Simulation summary

hexagonal ZrMn6GaSi5 (P-6m2, #187) | SevenNet-0 (machine-learned potential) (remark: without LO-TO splitting) | highest optical phonon frequency at Γ 455 1/cm
Na3GaI4 (I4/mmm) | AM05 | formation energy -1.21 eV atom⁻¹
hexagonal Zr3PtNiAgAl3 (P-6, #174) | HISS | atomic volume 17.3 Å^3/atom
tetragonal Na2InH5 (P4/mmm, #123) | r²SCAN0 | atomic volume 14.7 Å^3/atom
rhombohedral In4Al3P4As3 (R3m, #160), under 1 GPa | TASK | calculated E_g^dir 2.033 eV
tetragonal Mn2CoInN (P4/mmm, #123) | SCAN (remark: doubtful) | formation energy -0.24 eV atom⁻¹
tetragonal Mg4CdS4Te (I4/m, #87) | SG4 | atomic volume 19.4 Å^3/atom
monoclinic MgZn7O8 (Cm, #8) | r2SCAN | a 10.42 Å | unit cell dimension b 6.489 Å | c-axis length 7.661 Å | mass per unit volume 5.331 g/cc | mean NN distance 1.970 Å | lattice angle β of the conventional cell 132.8 deg
orthorhombic La3RuSn (Fmmm, #69) | PET-OMat-S (machine-learned potential) | K_0 49 GPa
orthorhombic Se (C2221, #20) | GW (G0W0@PBE) | calculated E_g^dir 1.921 eV [expt.: Se (P3221): smallest direct gap = 1.95 eV (at an unstated temperature)]
rhombohedral MnPtTe (R3m, #160), uniaxially strained by -1.5% along [1-100], zero transverse strain | HSE06 | magnetic moment per atom 0.00 Bohr magnetons per atom
triclinic Ga2SnSi3O11 (P1, #1) | rev-vdW-DF2 | formation energy -2.33 eV atom⁻¹